DFT results

According to DFT-HSE06, Cd2HgSe3 (Cc) (+0.75% biaxial strain in the (001) plane) has a volume of 29.5 Å^3/atom.
At the optB88-vdW level, AuCa₂P (R3m) shows a volume of 26.7 Å^3/atom.
At the DFT-r2SCAN level, CdMg₂O₄Zn (P4̄m2) (at 6 GPa) shows a volume of 12.3 Å^3/atom.
At the PET-MAD-S 1.6 (machine-learned potential) level, TlGaF6 (R-3) shows a volume of 13.3 Å^3/atom.
At the MACE-MPA-0 (machine-learned potential) level, Sc2O3 (C2/m) shows a volume of 12.4 Å^3/atom. Measurements on Sc2O3 (Ia-3) find a volume of 11.80 Å³/atom (diffraction).
At the DFT-PBEsol level, half-Heusler TiPtGe (F-43m) (at 15 GPa) shows a volume of 16.0 Å^3/atom.
At the DFT (LDA) level, TaNbV2O10 (Amm2) shows a volume of 15.1 Å^3/atom.
At the GFN1-xTB (tight binding) level, InGaP2 (P3m1) (-2.25% uniaxial strain along [1-100]) shows a volume of 23.9 Å^3/atom.
At the HSE06+D3 level, Br₂ClI (C2/m) (-3% biaxial strain in the (001) plane) shows a volume of 35.9 Å^3/atom.
At the HSEsol level, In₃PdPt₂Zn₃Zr₃ (Imm2) shows a volume of 17.4 Å^3/atom.
At the PET-OMat-S (machine-learned potential) level, CdHfN2 (R-3m) shows a volume of 12.9 Å^3/atom.
At the DFT-PBEsol level, AsGa₄P₂Sb (P3m1) (-1% uniaxial strain along [1-100]) shows a volume of 22.6 Å^3/atom.